Computed values

| crystal | symmetry | system | method | remark | result | experimental value |
|---|---|---|---|---|---|---|
| WSeTe | C2/m | -1% biaxial strain in the (100) plane | SCAN | - | electronic DOS in a window of about ±0.2 eV centered on the Fermi energy 0.233 states/eV per atom | - |
| Ca₂Ni₃As | R-3m | - | optB88-vdW | - | electronic DOS in a window of about ±0.2 eV centered on the Fermi energy 0.556 states/eV per atom | - |
| CrNi₄ | I4/m | - | PBEsol | - | electronic DOS in a window of about ±0.2 eV centered on the Fermi energy 1.262 states/eV per atom; Hill-averaged shear modulus GH 118.0 GPa; isotropic Young's modulus in the Voigt–Reuss–Hill (VRH) scheme 306.2 GPa; elastic stiffness coefficient c11 380.6 GPa; elastic stiffness coefficient c12 166.8 GPa; elastic stiffness coefficient c13 205.9 GPa | - |
| Ni₃AgN | Pm-3m | +1.5% biaxial strain in the (001) plane | LDA | - | electronic DOS in a window of about ±0.2 eV centered on the Fermi energy 1.026 states/eV per atom; highest spin moment of any atom 0.000 Bohr magnetons; strain-induced change in total energy 5.555 meV atom⁻¹; average in-plane normal stress (+ tensile, − compressive) 5.638 GPa | - |
| Mo2W3C5 | Amm2 | - | PBEsol | - | electronic DOS in a window of about ±0.2 eV centered on the Fermi energy 0.181 states/eV per atom; Hill-averaged shear modulus GH 281.9 GPa; isotropic Young's modulus in the Voigt–Reuss–Hill (VRH) scheme 682.8 GPa; νH 0.211; polycrystalline longitudinal sound velocity 7.686 km s⁻¹; transverse sound velocity vt of the polycrystalline aggregate 4.651 km s⁻¹ | - |
| CaIrRh | Imma | on the lattice of SrIrRh | optB88-vdW | - | electronic DOS in a window of about ±0.2 eV centered on the Fermi energy 1.052 states/eV per atom | - |
| ZrNi₂In | P6₃/mmc | - | PBEsol | - | electronic DOS in a window of about ±0.2 eV centered on the Fermi energy 0.660 states/eV per atom; Hill-averaged shear modulus GH 59.12 GPa; isotropic Young's modulus in the Voigt–Reuss–Hill (VRH) scheme 157.2 GPa; elastic stiffness coefficient c11 242.5 GPa; elastic stiffness coefficient c12 121.8 GPa; elastic stiffness coefficient c13 104.7 GPa | - |
| W₂GaC | R3m | +2.4% biaxial strain in the (0001) plane | rMS-RPBEl | - | electronic DOS in a window of about ±0.2 eV centered on the Fermi energy 0.576 states/eV per atom; Fermi velocity averaged over the Fermi surface 5.101 10⁵ m/s; average in-plane normal stress (+ tensile, − compressive) 4.661 GPa | - |
| RuN₂ | Pnnm | - | HSE06 | - | electronic DOS in a window of about ±0.2 eV centered on the Fermi energy 0.223 states/eV per atom | - |
| PtNb2S4Se2 | C2/m | - | HISS | - | electronic DOS in a window of about ±0.2 eV centered on the Fermi energy 0.116 states/eV per atom | - |
| La₆LuScO₂ | Fm-3m | -0.5% biaxial strain in the (001) plane | r2SCAN | - | electronic DOS in a window of about ±0.2 eV centered on the Fermi energy 0.825 states/eV per atom; strain-induced change in total energy 0.419 meV atom⁻¹; average in-plane normal stress (+ tensile, − compressive) -0.487 GPa | - |
| Sn₂ZnN | P6₃/mmc | on the lattice of Ti2ZnN | PBEsol | - | electronic DOS in a window of about ±0.2 eV centered on the Fermi energy 0.319 states/eV per atom | - |
| Cu₂HgSnSe₂Te₂ | Fmm2 | - | r2SCAN | - | electronic DOS in a window of about ±0.2 eV centered on the Fermi energy 0.082 states/eV per atom | - |
| Sc₃S₂ | R-3m | +2.4% uniaxial strain along [0001], other dimensions held | LDA | - | electronic DOS in a window of about ±0.2 eV centered on the Fermi energy 0.974 states/eV per atom; strain-induced change in total energy 4.938 meV atom⁻¹; applied uniaxial stress (σ > 0 for tension) 3.752 GPa | - |
| ZrTi₂S₂Se₄ | P3m1 | - | MS2 | - | electronic DOS in a window of about ±0.2 eV centered on the Fermi energy 0.117 states/eV per atom | - |
| YRhCoP₂ | I-4m2 | - | r2SCAN | not the ground state | electronic DOS in a window of about ±0.2 eV centered on the Fermi energy 0.338 states/eV per atom; near-EF spin polarization 5.31 %; highest spin moment of any atom 1.206 Bohr magnetons | - |
| TaWMoRh | P4mm | - | HSE06 | - | electronic DOS in a window of about ±0.2 eV centered on the Fermi energy 0.715 states/eV per atom; Fermi velocity averaged over the Fermi surface 4.093 10⁵ m/s | - |
| Sc₂Au₃Zn | P-3m1 | - | r2SCAN | - | electronic DOS in a window of about ±0.2 eV centered on the Fermi energy 0.548 states/eV per atom; direction-averaged ωp 5.613 eV; basal-plane Drude plasma energy ħω_p 5.510 eV; c-axis Drude plasma frequency 5.813 eV; bulk resistivity × MFP, directional mean 10.26 10⁻¹⁶ Ω m²; basal-plane resistivity scaling figure of merit (ρ0λ) 10.49 10⁻¹⁶ Ω m² | - |
| Y₂ZnIn | P4/mmm | -2.4% uniaxial strain along [001] | WC | - | electronic DOS in a window of about ±0.2 eV centered on the Fermi energy 0.737 states/eV per atom; Fermi velocity averaged over the Fermi surface 3.060 10⁵ m/s | - |
| Pt3Pd | I4/mmm | -1.5% biaxial strain in the (001) plane | PBEsol | - | electronic DOS in a window of about ±0.2 eV centered on the Fermi energy 1.791 states/eV per atom; Fermi velocity averaged over the Fermi surface 3.336 10⁵ m/s; strain-induced change in total energy 5.273 meV atom⁻¹; average in-plane normal stress (+ tensile, − compressive) -4.097 GPa | - |
| LaNi₃Si | P4mm | - | PBEsol | - | electronic DOS in a window of about ±0.2 eV centered on the Fermi energy 0.788 states/eV per atom; Hill-averaged shear modulus GH 40.86 GPa; isotropic Young's modulus in the Voigt–Reuss–Hill (VRH) scheme 110.9 GPa; elastic stiffness coefficient c11 179.1 GPa; elastic stiffness coefficient c12 73.10 GPa; elastic stiffness coefficient c13 124.7 GPa | - |
| gamma′-Ni₃Al | Pm-3m | +2.4% biaxial strain in the (110) plane | SOGGA | - | electronic DOS in a window of about ±0.2 eV centered on the Fermi energy 0.930 states/eV per atom; Fermi velocity averaged over the Fermi surface 2.329 10⁵ m/s; near-EF spin polarization -40.35 %; highest spin moment of any atom 0.250 Bohr magnetons; strain-induced change in total energy 15.25 meV atom⁻¹; average in-plane normal stress (+ tensile, − compressive) 9.273 GPa | unstrained Ni3Al (cubic Cu3Au type (L1_2), Pm-3m): ordered moment = 0.075 μB (for Ni, magnetisation) |
| η-AuSn₄ | Ccce | +0.8% uniaxial strain along [001] | r2SCAN | - | electronic DOS in a window of about ±0.2 eV centered on the Fermi energy 0.404 states/eV per atom; strain-induced change in total energy 0.442 meV atom⁻¹; applied uniaxial stress (σ > 0 for tension) 0.619 GPa | - |
| TiAgZnCd | P4mm | on the lattice of TiAgZnIn | HSE06 | - | electronic DOS in a window of about ±0.2 eV centered on the Fermi energy 0.549 states/eV per atom; Fermi velocity averaged over the Fermi surface 4.926 10⁵ m/s | - |